Computed values

Q: What does r2SCAN give for MgS (magnesium sulphide) in P4₂/mnm, tetragonal ((110) plane strained biaxially by +2%, remaining dimensions unchanged)?
A: The mean distance to the nearest neighbour is 2.466 Å, the shortest distance from S to its first shell of neighbours is 2.460 Å and the longest distance from S to its first shell of neighbours is 2.495 Å.

Task: estimate the HSE06 result for palladium silicide (PdSi₂) in Fm3̄m, cubic.
Answer: volume 15.9 Å³/atom

Task: estimate the LDA result for Al₅P₂As₂Sb in Imm2, orthorhombic (remark: doubtful).
Answer: hole mass (harmonic mean over directions) 0.397 m_e

Q: What does mBEEF give for Al₄InP₃As₂ in I4̄m2, tetragonal?
A: The mean electron effective mass is 0.41 m_e.

Task: estimate the r2SCAN result for Co6Zn3Si2Ge in Cmmm.
Answer: density 8.521 g/cm³, mean distance to the nearest neighbour 2.373 Å, lattice constant a 3.912 Å, lattice constant b 11.76 Å, lattice constant c 5.749 Å and mean distance from Si to its 8 nearest neighbours 2.352 Å

Q: What does PBEsol give for the Mg-Rh-Ga compound Mg₃RhGa₂ in Immm, orthorhombic (under uniaxial strain of +1% in the [100] direction)?
A: The theoretical band gap is 0.00 eV.

Task: estimate the PBEsol result for La₂O₃ (lanthana) in R3̄, rhombohedral (remark: without LO-TO splitting).
Answer: highest zone-center phonon frequency 537 cm-1
In experiments on La2O3 (P-3m1), the highest zone-centre phonon is 408 cm⁻¹ (single crystal, Raman spectroscopy).

Q: What does rev-vdW-DF2 give for Sn₂GeSi in C2, monoclinic?
A: The formation energy is 0.07 eV/atom.

Task: estimate the sX-LDA result for NaGeO6I in P312 (-3% biaxial strain in the (0001) plane, other dimensions held).
Answer: theoretical band gap 5.94 eV

Task: estimate the r2SCAN result for Mg2ScPb in P4/mmm.
Answer: formation energy -0.32 eV/atom

Q: What does HSE06 give for TiHg in Pmma?
A: The density of states within about 0.2 eV of the Fermi level is 0.374 states/eV per atom, the spin polarisation near the Fermi level is 25.44 % and the largest spin moment on one atom is 1.301 μB.

Q: What does M11 give for Cd2HgS2Te in P3m1?
A: The theoretical smallest direct gap is 4.255 eV.

Task: estimate the PET-OMAD-S (machine-learned potential) result for InAl3Bi4 in Cm.
Answer: shear modulus (Hill average) 19.58 GPa, Young's modulus (Hill average) 49.82 GPa, Poisson's ratio (Hill average) 0.272, longitudinal speed of sound in a polycrystal 3.123 km/s, transverse speed of sound in a polycrystal 1.747 km/s and elastic Debye temperature 179.8 K

Q: What does MACE-MPA-0 (machine-learned potential) give for Pb₃SnGe₄Si₄ in P1, triclinic?
A: The bulk modulus is 46 GPa.

Task: estimate the PET-MAD-S 1.6 (machine-learned potential) result for barium platinum germanide (BaPtGe₃) in I4mm, tetragonal.
Answer: volume 21.6 Å³/atom
Experimentally, it has a volume of 21.31 Å³/atom (293 K, diffraction).

Q: What does PBEsol give for lanthanum zirconium nitride (LaZr₃N₄) in Pm3̄m, cubic?
A: The volume is 13.3 Å³/atom.

Q: What does r2SCAN+rVV10 give for calcium bismuth oxide (CaBi₂O₄) in R3̄m, rhombohedral?
A: The volume is 18.1 Å³/atom.

Task: estimate the r2SCAN result for beta-PtO2 in Pnnm (-3% uniaxial strain along [001]).
Answer: theoretical smallest direct gap 1.113 eV

Task: estimate the MS1 result for lanthanum manganese iron germanide (LaMnFeGe₂) in I4̄m2, tetragonal (in the unit cell of LaMnFeSi₂).
Answer: theoretical band gap 0.00 eV

Q: What does HSE06 give for ZrAl₂ (zirconium dialuminide) in P6/mmm, hexagonal?
A: The density of states within about 0.2 eV of the Fermi level is 0.304 states/eV per atom and the mean Fermi velocity is 7.913 10⁵ m/s.

Task: estimate the revPBE0 result for SiSe₂ (silicon diselenide) in Ibam, orthorhombic (pressure: 6 GPa).
Answer: theoretical band gap 2.84 eV
Measurements on SiSe2 (phase not stated) at ambient pressure find a band gap of 2.4 eV.

Q: What does HSE06 give for VAu3 in Pm-3m?
A: The formation energy is -0.14 eV/atom.

Task: estimate the rev-vdW-DF2 result for SiP (silicon phosphide) in R3̄m, rhombohedral (-2% biaxial strain parallel to (0001)).
Answer: volume 19.8 Å³/atom
In experiments on unstrained SiP (Cmc21), the volume is 20.64 Å³/atom (293 K, diffraction).

Q: What does r2SCAN give for platinum aluminum silicide (PtAlSi) in F4̄3m, cubic?
A: The electrons' mean free path at 300 K is 11.73 nm.